Calculated properties

BaHfAs₂O₈ (C2/m) | r²SCAN+D3(BJ)-ATM | energy of formation -2.44 eV per atom
Ta2MoWC3 (R3m) | HSE06 (remark: doubtful: it includes the strain energy of another functional's geometry) | energy of formation -0.25 eV per atom
Li₂Pd₃Zn (P4/mmm) | PBEsol | energy of formation -0.47 eV per atom
AlTiTa (P4/nmm) | MACE-MPA-0 (machine-learned potential) | energy of formation -0.15 eV per atom
AlLa₂Y (P4mm) | LDA (remark: doubtful: it relaxed to a cell whose proportions differ from the given one's by over 8%) | energy of formation -0.19 eV per atom
Pd2AgCu3 (P4/mmm) | r2SCAN | energy of formation -0.07 eV per atom
K₂CuAuO₄ (Amm2) | r2SCAN | energy of formation -1.02 eV per atom
Pt₃Cd₂Cu (P3̄m1) | MACE-MPA-0 (machine-learned potential) | energy of formation -0.16 eV per atom
NaSrTlCl₆ (P312) | r2SCAN | energy of formation -1.77 eV per atom
TaNbSi₂C₄ (P3m1) | TM | energy of formation 0.08 eV per atom
InAlO2 (P63/mmc) | PBEsol | energy of formation -2.26 eV per atom
Ca₂Hg₂SiGe (P6̄m2) | HSE06 | energy of formation -0.43 eV per atom
NbNi4 (I4/m) | PBEsol | energy of formation -0.23 eV per atom
Sc₅AlN₆ (Pmmm) | vdW-DF3-opt1 | energy of formation -2.07 eV per atom
MgHgZn₂Se₄ (P3m1) | r2SCAN | energy of formation -0.82 eV per atom
Sr₂Pd₂SbAs (C2/m) | r2SCAN | energy of formation -1.05 eV per atom
Li₃F₂Cl (P3̄m1) | WC | energy of formation -2.61 eV per atom
YZn₂Al (Amm2) | r²SCAN+SOC | energy of formation -0.43 eV per atom
Lu₃GeS₂ (P3̄m1) | PBEsol | energy of formation -1.60 eV per atom
Ca2InNi2 (Immm) | HSE06 | energy of formation -0.25 eV per atom
PtAu₂Cu₉ (P3̄m1) | MACE-MPA-0 (machine-learned potential) | energy of formation -0.07 eV per atom
Nb4ZnSnC2 (P-6m2) | HSE06 | energy of formation -0.51 eV per atom
CaSnO₃ (C2/m) | r²SCAN+rVV10 | energy of formation -2.47 eV per atom
Cs₂Ag₂ZnHgSe₄ (C222) | PET-MAD-S 1.6 (machine-learned potential) | energy of formation -0.74 eV per atom
LaMnSi (P4/nmm) | WC (remark: doubtful: it includes the strain energy of another functional's geometry) | energy of formation -0.51 eV per atom
Cd₂Sn₂AsP₃ (C2) | LDA | energy of formation -0.07 eV per atom
Sc₄Au₃ (R3̄m) | BEEF-vdW (remark: doubtful: it includes the strain energy of another functional's geometry) | energy of formation -0.55 eV per atom
BaAu₂SnS₄ (I222) | HSE06 | energy of formation -0.85 eV per atom
NiCu₅ (P6̄m2) | vdW-DF-cx | energy of formation 0.01 eV per atom
W2RuPt (P4/mmm) | LDA | energy of formation -0.19 eV per atom
HfTaAsP (P6₃mc) | vdW-DF3-opt1 (remark: doubtful: it includes the strain energy of another functional's geometry) | energy of formation -0.90 eV per atom
K2S (Fm-3m) | LDA | energy of formation -1.18 eV per atom [expt.: formation enthalpy = -380.6 kJ/mol, or -1.315 eV/atom (powder, 298.15 K, National Bureau of Standards selected value from evaluated thermochemical measurements)]